cubic HfV2O7 (Pa-3): calculated and measured properties

Volume. Calculations give 17.47 Å³/atom with r2SCAN meta-GGA, 17.31 Å³/atom with r²SCAN+U+rVV10, 17.48 Å³/atom with r²SCAN+U, 17.42 Å³/atom with HSE06 hybrid DFT, 17.14 Å³/atom with PET-OMAD-S+D3(BJ) (machine-learned potential), 18.1 Å³/atom with PET-OMat-S (machine-learned potential) and 17.43 Å³/atom with GGA-PBEsol. Measurements give 16.77 Å³/atom (diffraction).

Lattice constant a. Calculations give 8.868 Å with GGA-PBEsol, 8.865 Å with HSE06 hybrid DFT and 8.873 Å with r2SCAN meta-GGA. Measurements give 8.753 Å (diffraction).